Calculated properties

crystal, symmetry, case, method, remark, result, measured
monoclinic Ga2InP2Sb, "Cm, monoclinic", "neutral indium-on-gallium antisite (In_Ga) (next to 2 P and 2 Sb), periodic cell with 36 atoms", RS-DDH, -, computed widest DOS gap near the Fermi level E_F 0.986 eV; computed energy gap between occupied and unoccupied states 0.986 eV, -
tetragonal CuAg12Au3, "P4/mmm, tetragonal", "mercury incorporated on the gold sublattice (Hg_Au) (site 1 of 2), substituted fraction x = 1/6", optPBE-vdW, doubtful: it includes the strain energy of another functional's geometry, substitutional energy 0.3 eV, -
monoclinic ordered CdPtSi0.75Ge0.25, "Pm, monoclinic", -, OFR2, doubtful: it includes the strain energy of another functional's geometry, CdPtSi–CdPtGe mixing energy (Pnma endmembers as reference) -0.472 meV per atom, -
trigonal Ga2Au4Mg2Sr3, "P-3m1, trigonal", "neutral gallium-on-magnesium antisite (Ga_Mg), periodic cell with 33 atoms", r2SCAN, -, N(E) within ~0.4 eV of E_F 0.514 states/eV per atom, -
tetragonal AgTi2Zr3, "P4/mmm, tetragonal", "(110) facet, 8.7 Å thick film", r2SCAN, -, WF 3.9 eV, -
Sc3CoAl3Sn2, P31m, "Cd substituting for Al, 1 in 9", HSE06, -, substitutional energy 0.7 eV, -
tetragonal SnInMg14, "P4/mmm, tetragonal", -, LDA, -, N(E) within ~0.4 eV of E_F 0.417 states/eV per atom, -
rhombohedral CrAg2Br6, "R-3, rhombohedral", "atomically thin sheet, 1L", HSEsol, -, magnetization M 0.2 μ_B/atom, -
trigonal TiBaAs2O8, "P-3, trigonal", "phosphorus incorporated on the arsenic sublattice (P_As), substituted fraction x = 1/6", HSE06, -, computed widest DOS gap near the Fermi level E_F 4.599 eV; computed energy gap between occupied and unoccupied states 4.599 eV, -
InSb3Te6, Pm, -, r2SCAN+D3(BJ), -, E_f -0.2 eV atom⁻¹, -
rhombohedral Sc8As3Te3Se, "R-3m, rhombohedral", "neutral hydrogen at an interstitial site (H_i), periodic cell with 30 atoms", mBEEF, -, N(E) within ~0.4 eV of E_F 0.531 states/eV per atom, -
CrAl2, I41/amd, -, r2SCAN, -, cell volume per atom 15 Å³/atom, -
rhombohedral SnHfMn2O6, "R3, rhombohedral", "indium incorporated on the manganese sublattice (In_Mn) (6-fold site), substituted fraction x = 1/8", PBEsol, "doubtful: the moment doesn't fit the electron count, so bands are partly filled on this k-mesh", net spin magnetization integrated over the cell 4.591 μ_B; maximum atom-resolved spin moment 4.111 μ_B, -
CaAu2In2, I4/mmm, "(100) surface, 6.5 Å film", PBEsol, -, computed band gap 0.0 eV, -
trigonal Ni4Pt3Ge4, "P3m1, trigonal", "palladium incorporated on the platinum sublattice (Pd_Pt) (14-fold site), substituted fraction x = 1/9", PBEsol, -, substitutional energy -0.1 eV, -
tetragonal InAs, "P42/mnm, tetragonal", -, PET-OMat-S+D3(BJ) (machine-learned potential), -, cell volume per atom 30 Å³/atom, InAs (F-43m): volume 27.79 Å³/atom (diffraction)
Mo2SSeTe2, -, "Bi substituting for Se in a sheet, 1 in 6", MACE-MPA-0 (machine-learned potential), -, substitutional energy 1.7 eV, -
trigonal ordered Mg0.5Hg0.25Zn0.25S, "P3m1, trigonal", "(11-20) facet, 6.0 Å thick film", HSE06, -, mean nearest-neighbour (NN) spacing 2.369 Å; geometric slab thickness excluding atomic radii 4.558 Å; shortest interatomic distance 2.255 Å, -
HfZrTa2Si2, -, "(100) film, about 8 Å thick, with Ti for the outermost Ta", PBEsol, -, WF 4.0 eV, -
Sc5Ga3N8, P2/m, -, PBEsol, -, computed widest DOS gap near the Fermi level E_F 0.961 eV; computed energy gap between occupied and unoccupied states 0.961 eV, -
cubic AlCuNiIr, "F-43m, cubic", "(110) facet, 6.2 Å thick film", r2SCAN, -, mean nearest-neighbour (NN) spacing 2.464 Å; geometric slab thickness excluding atomic radii 4.354 Å; shortest interatomic distance 2.413 Å, -
Hf2S3Se, Pm, -, r2SCAN+D3(BJ), doubtful: two programs disagree under rVV10, hole effective mass (harmonic mean over directions) 0.364 m0, -
tetragonal Ag5ScY4, "P4/mmm, tetragonal", "(101) facet, 10.3 Å thick film", PBEsol, -, WF 3.6 eV, -
monoclinic RhSbO4, "P21/c, monoclinic", "(010) facet, 9.2 Å thick film", SevenNet-l3i5 (machine-learned potential), -, surface energy γ 1.1 J/m², -
trigonal Mg2SiO4, "P-3m1, trigonal", "antimony incorporated on the silicon sublattice (Sb_Si), substituted fraction x = 1/6", DD-r2SCANH, -, computed energy gap between occupied and unoccupied states 3.496 eV; net spin magnetization integrated over the cell 1 μ_B; maximum atom-resolved spin moment 0.285 μ_B, -
tetragonal CoUP2, "P4/nmm, tetragonal", "(100) facet, 3.7 Å thick film", PBEsol, -, N(E) within ~0.2 eV of E_F 1.727 states/eV per atom; spin polarization around the Fermi energy 64.74 %; maximum atom-resolved spin moment 1.719 μ_B, -
monoclinic GaPt2Si, "P21/m, monoclinic", "neutral native gallium interstitial (Ga_i), 32-site supercell, all Δμ = 0 relative to the elemental phases", AM05, doubtful: it includes the strain energy of another functional's geometry, formation energy 2.1 eV, -
tetragonal SnCu2, "P4/nmm, tetragonal", "bismuth incorporated on the tin sublattice (Bi_Sn), substituted fraction x = 1/8", r2SCAN+SOC, doubtful, substitutional energy 0.6 eV, -
tetragonal SnCaS2, "P4/nmm, tetragonal", "(101) facet, 7.6 Å thick film", HLE17, -, E_vac − E_VBM 6.2 eV, -
orthorhombic ZnY3N, "Cmcm, orthorhombic", "(100) facet, 5.3 Å thick film", SevenNet-0 (machine-learned potential), -, surface energy γ 0.9 J/m², -
post-perovskite MgSiO3, -, "tin incorporated on the silicon sublattice (Sn_Si), substituted fraction x = 1/12", PBEsol, -, computed widest DOS gap near the Fermi level E_F 4.351 eV; computed energy gap between occupied and unoccupied states 4.351 eV, "undoped MgSiO3 (enstatite, Pbca): band gap 8.8 eV (300 K, normal-incidence specular reflectance)"
rhombohedral Al7P4As3, "R3, rhombohedral", -, r2SCAN+SOC, -, computed widest DOS gap near the Fermi level E_F 1.796 eV; computed energy gap between occupied and unoccupied states 1.796 eV, -